compound; symmetry; system; theory; volume [Å³ per atom]; measured
Ti2ClF5; C2/m, No. 12; -; r2SCAN+rVV10; 15.6; -
α-CeAl3; P63/mmc, No. 194; -; DFT-PBE; 20.7; -
Cs2LiGaF6; P-3m1; -; PBE0; 17.6; volume = 17.20 Å³/atom (diffraction)
Zr5PdSb3; P63/mcm, No. 193; -; DFT (r2SCAN); 21.2; -
CeRu3Al2; P-3m1; -; DFT (r2SCAN); 15.5; -
Rb4PdO3; Imma, No. 74; -; DFT (r2SCAN); 22.4; -
Rb2GeBr6; Fm-3m, No. 225; -; DFT (r2SCAN); 32.7; -
LaI3; P-62m, No. 189; -; DFT-PBEsol; 58.6; -
Li8LaAl4; I4/mmm, No. 139; -; DFT-PBE; 18.9; -
BeCN2; R-3m; -; r2SCAN+rVV10; 8.1; -
SrPdO3; Pm-3m, No. 221; non-spin-polarized; DFT (r2SCAN); 12.5; -
LiMg2OsH5; I4mm, No. 107; -; DFT (r2SCAN); 8.8; -